First-principles data

Formula, Symmetry, System, Method, Remark, Result, lab value
SrBeSbH, P3m1, -1.5% uniaxial strain along [0001], PBEsol, -, computed smallest direct gap 1.990 eV, -
CsTlCu₂Br₂Cl₂, C2, -, LDA, -, volume 28.5 Å³ per atom, -
aluminum monotelluride (AlTe), Fm-3m, +1.5% [001] uniaxial strain, LDA, -, computed band gap 0.00 eV, -
WIr₂Cu, I4/mmm, -, HSE06, -, lowest optical phonon at the zone centre (negative if imaginary) 126.3 cm⁻¹, -
MgCdZnWO₆, R3, -, r²SCAN, -, energy of formation -2.12 eV per atom, -
ZnAl₂SnN₄, I-4, -, revPBE0, -, computed band gap 3.74 eV, -
AgZnAlSe₃, Cm, -, PBEsol, without LO-TO splitting, top optical phonon 378 cm⁻¹, -
Ca6Al2N, C2/m, -, WC, doubtful: it includes the strain energy of another functional's geometry, energy of formation -0.49 eV per atom, -
Ti₂CuAl₃, Cmmm, using the Ti₂PtAl₃ cell parameters, HISS, -, computed band gap 0.00 eV, -
Mg2SeTe, P4/mmm, -, LDA, -, energy of formation -1.05 eV per atom, -
Ca₆Ni₃PdRh₂, Immm, -, PBEsol, -, density of states within about 0.4 eV of the Fermi level 0.524 states/eV per atom; shear modulus (Hill average) 18.91 GPa; Young's modulus (Hill average) 51.70 GPa; highest zone-centre vibration of the computed cell 238.1 cm⁻¹; energy of mixing from Ca2NiPd and Ca2NiRh in the Fm-3m structure 2.843 meV/atom; Poisson's ratio (Hill average) 0.367, -
Rh2LiSi2, P4/mbm, -, TM, -, energy of formation -0.79 eV per atom, -
ZnTe, F-43m, at 6 GPa, GLLB-SC, -, computed smallest direct gap 2.574 eV, ZnTe (F-43m) at ambient pressure: band gap 2.39 eV (2 K)
TiNbN, P4/nmm, -, r²SCAN, -, lattice constant a 2.949 Å; lattice constant c 8.803 Å; density 6.713 g/cm³; mean distance to the nearest neighbour 2.109 Å; mean distance from Nb to its nearest neighbour 2.152 Å, -
BaWSe₄, I4₁/amd, (001) plane strained biaxially by +2%, PET-OMat-S+D3(BJ) (machine-learned potential), -, "energy relative to the unstrained cell 4.035 meV/atom; mean in-plane stress, positive in tension 0.852 GPa", -
Rh2Ni2MgIn3, Fmmm, -, MACE-MPA-0 (machine-learned potential), -, shear modulus (Hill average) 43.08 GPa; Young's modulus (Hill average) 115.8 GPa; highest zone-centre vibration of the computed cell 268.1 cm⁻¹; energy of mixing from RhNiMg2 and RhNiIn2 in the P4/mmm structure -46.80 meV/atom; Poisson's ratio (Hill average) 0.344; longitudinal speed of sound in a polycrystal 4.495 km/s, -
MgScZr₂, Pmm2, -, PBEsol, -, volume 22.4 Å³ per atom, -
PbCdSnSe₃, P3m1, -, MVS, -, mean electron mass 0.25 electron masses, -
ReRh2, Cmcm, +1% biaxial strain in the (010) plane, r²SCAN, -, "density of states within about 0.2 eV of the Fermi level 0.619 states/eV per atom; energy relative to the unstrained cell 5.693 meV/atom; mean in-plane stress, positive in tension 6.371 GPa", -
Pb₂CdSn₂S₅, R-3m, (0001) plane strained biaxially by +0.75%, HSE06, -, computed band gap 0.67 eV, -
Sc4NbV3Si4, I-42m, -, SevenNet-l3i5 (machine-learned potential), -, volume 17.2 Å³ per atom, -
calcium telluride (CaTe), Pm-3m, at 1.5 gigapascals, HSE06, doubtful: the gap is so narrow that the bands may be crossed or inverted, computed smallest direct gap 0.127 eV, -
ordered Sc₀.₅In₀.₅N, P4/nmm, -, HSE06, -, volume 11.9 Å³ per atom, -
PtGe₄S₂Se₃, R3m, -, PET-OMAD-S (machine-learned potential), -, volume 19.4 Å³ per atom, -
FrCsKLaI₆, F-43m, -, HSE06, -, energy of formation -1.77 eV per atom, -
PtGaF₆, C2/m, -, vdW-DF3-opt1, "doubtful: the average over energy may be far from the value at the Fermi level itself, and can even change the other way", density of states within about 0.2 eV of the Fermi level 0.682 states/eV per atom, -
CdHg₃ZnS₅, R3m, -, r²SCAN, -, lattice constant a 4.094 Å; lattice constant c 50.74 Å; density 6.357 g/cm³; mean distance to the nearest neighbour 2.484 Å; shortest distance from Cd to its first shell of neighbours 2.528 Å; longest distance from Cd to its first shell of neighbours 2.529 Å, -
MgZnHgO3, P2/m, -1% uniaxial strain along [001], r²SCAN, -, lattice constant a 5.394 Å; lattice constant b 3.125 Å; lattice constant c 8.580 Å; density 7.881 g/cm³; mean distance to the nearest neighbour 2.045 Å; mean transverse strain 0.429 %, -
Ti₄WCo₃, P4/mmm, -, LDA, -, energy of formation -0.35 eV per atom, -
Ba2ZrPbO6, Fm-3m, "+1% uniaxial strain along [111], other dimensions held", r²SCAN, -, lowest optical phonon at the zone centre (negative if imaginary) -76.75 cm⁻¹; mean electronic relative permittivity 4.759; long-wavelength refractive index (mean over directions) 2.181; birefringence (extraordinary less ordinary index) 0.007, -
BaCuSn, P6₃/mmc, -, HSE06, without LO-TO splitting, top optical phonon 166 cm⁻¹, -
YZrZn4, F-43m, on the lattice of YZrAl4, HSE06, -, computed band gap 0.00 eV, -